Crystal & Space group & Case & experimental value & Method & Remark & Result \\
\hline
Ba$_2$Al$_2$O$_5$ & C2/m & - & - & r2SCAN meta-GGA & - & theoretical E$_{gap}$ 4.18 eV \\
half-Heusler TaIrSn & - & - & - & PET-OMAD-S (machine-learned potential) & - & bulk elastic modulus 199 GPa \\
TaAu$_5$ & P4/mmm & - & - & r2SCAN meta-GGA & - & electron mean free path (EMFP) at room temperature 9.955 nm \\
YCu$_2$Si & P6$_3$/mmc & - & - & r²SCAN+SOC & - & D(E) averaged from about 0.2 eV below to about 0.2 eV above E$_F$ 0.482 states/eV per atom \\
Pd$_5$Sn & C2/m & +1.5% biaxial strain parallel to (010) & - & HSE06 hybrid DFT & - & theoretical E$_{gap}$ 0.00 eV \\
Ti$_5$W$_3$ & P4/mmm & - & - & r2SCAN meta-GGA & - & crystallographic density D$_x$ 10.00 g cm⁻³; average nearest-neighbour interatomic distance 2.700 Å; unit cell dimension a 3.225 Å; c-axis lattice parameter 12.62 Å; mean first-shell distance ⟨R⟩ for the Ti site 2.952 Å \\
Hf$_2$NbSb & P4/mmm & - & - & PET-OMat-S (machine-learned potential) & - & volume 20.9 Å^3/atom \\
Li$_2$AgF$_3$ & Immm & - & - & r²SCAN+SOC & - & formation energy from the elements -2.40 eV atom⁻¹ \\
strontium carbonate & R3m & -1.5% biaxial strain parallel to (11-20) & - & HSE06 hybrid DFT & - & theoretical direct band gap 6.547 eV; E$_{strained}$ − E$_{unstrained}$ 2.545 meV atom⁻¹; avg. in-plane stress (+ = tension) -1.750 GPa \\
Zn2NiCu & P4/mmm & - & - & DFT-LDA & - & D(E) averaged from about 0.2 eV below to about 0.2 eV above E$_F$ 0.395 states/eV per atom; average Fermi velocity 6.857 10⁵ m/s \\
magnesium indium telluride & P-42m & - & - & BLYP & - & volume 39.8 Å^3/atom \\
ordered Mg$_{0.5}$Hg$_{0.5}$S & Pmn2$_1$ & in the unit cell of MgHgSe$_2$ & - & DFT-LDA & without LO-TO splitting & highest phonon wavenumber at q = 0 (without LO–TO splitting) 303 1/cm \\
RbNa$_2$H$_3$ & Immm & in the unit cell of CsNa$_2$H$_3$ & - & RS-DDH+SOC & - & theoretical direct band gap 5.624 eV \\
Zr2Mg3Ge & Pmm2 & - & - & HSE12s & - & volume 20.4 Å^3/atom \\
Pt$_3$Au$_2$ & P-3m1 & - & - & MS0 & - & volume 15.5 Å^3/atom \\
Cs2La2SSe3 & P3m1 & +0.75% biaxial strain in the (0001) plane & - & r2SCAN meta-GGA & without LO-TO splitting & highest phonon wavenumber at q = 0 (without LO–TO splitting) 228 1/cm \\
LiK$_2$BiCl$_6$ & R3 & - & - & r2SCAN meta-GGA & - & theoretical E$_{gap}$ 4.26 eV \\
Nb$_4$Pt & C2/m & - & - & HSE06 hybrid DFT & - & volume 17.0 Å^3/atom \\
cubic perovskite BaMoO$_3$ & - & -3% axial strain in the [111] direction & - & r2SCAN meta-GGA & without LO-TO splitting & highest phonon wavenumber at q = 0 (without LO–TO splitting) 556 1/cm \\
K$_2$TaNbO$_6$ & Imm2 & - & - & HSE06 hybrid DFT & - & unit cell dimension a 5.674 Å; unit-cell parameter b 7.932 Å; c-axis lattice parameter 5.692 Å; crystallographic density D$_x$ 5.809 g cm⁻³; average nearest-neighbour interatomic distance 2.081 Å \\
MgCd$_3$Zn$_2$Se$_6$ & P3m1 & +1.6% biaxial strain parallel to (11-20) & - & r2SCAN meta-GGA & without LO-TO splitting & highest phonon wavenumber at q = 0 (without LO–TO splitting) 304 1/cm \\
cobalt mononitride & F-43m & - & - & HSE06 hybrid DFT & - & D(E) averaged from about 0.2 eV below to about 0.2 eV above E$_F$ 0.592 states/eV per atom; average Fermi velocity 5.862 10⁵ m/s \\
LaPdZnGe$_2$ & I-4m2 & -2% biaxial strain parallel to (110) & - & HSE06 hybrid DFT & - & theoretical E$_{gap}$ 0.00 eV \\
Ga$_3$Al$_2$P$_3$As$_2$ & Imm2 & - & - & r2SCAN meta-GGA & - & theoretical E$_{gap}$ 1.67 eV \\
GeBi$_2$Te$_4$ & R-3m & -3.6% axial strain in the [1-100] direction & - & DFT-LDA & - & frequency of the lowest Γ-point optical mode (negative values denote imaginary frequencies) 34.32 1/cm \\
CaOs$_2$Al$_3$ & P4/mmm & - & - & DFT-LDA & - & formation energy from the elements -0.32 eV atom⁻¹ \\
Hf2PdSi2 & Immm & at 3 GPa & - & r²SCAN-L & - & volume 16.2 Å^3/atom \\
Ga$_3$AlN$_3$As & Pm & -1.2% biaxial strain parallel to (001) & - & r2SCAN meta-GGA & - & theoretical E$_{gap}$ 0.00 eV \\
V$_2$TaSn & Cmcm & - & - & DFT (PBEsol) & - & D(E) averaged from about 0.2 eV below to about 0.2 eV above E$_F$ 0.840 states/eV per atom; arithmetic mean of the Voigt and Reuss shear moduli 80.07 GPa; polycrystalline Young's modulus (Hill) 208.2 GPa; Poisson's ratio (Voigt–Reuss–Hill average) 0.300; longitudinal wave speed c$_L$ in a polycrystal 5.167 km/s; polycrystalline shear wave velocity 2.762 km/s \\
LiC$_2$HO$_2$ & P-1 & +3% axial strain in the [100] direction & LiC2HO2 (P-1): a = 3.339, b = 4.93, c = 7.474 Å (120 K, X-ray diffraction, on the paper's own axes) & r2SCAN meta-GGA & - & unit cell dimension a 3.425 Å; unit-cell parameter b 4.917 Å; c-axis lattice parameter 7.375 Å; crystallographic density D$_x$ 1.792 g cm⁻³; average nearest-neighbour interatomic distance 1.315 Å; shortest Li–X distance (X in the first shell) 1.933 Å \\
HfSnPt$_2$Se$_8$ & P2/m & +2.4% strain along [100], no Poisson relaxation & - & MACE-MPA-0+D3(BJ) (machine-learned potential) & without LO-TO splitting & highest phonon wavenumber at q = 0 (without LO–TO splitting) 215 1/cm \\
IrRh$_5$Co$_4$ & Cmmm & - & - & PET-OMat-S (machine-learned potential) & not the ground state & volume 12.8 Å^3/atom \\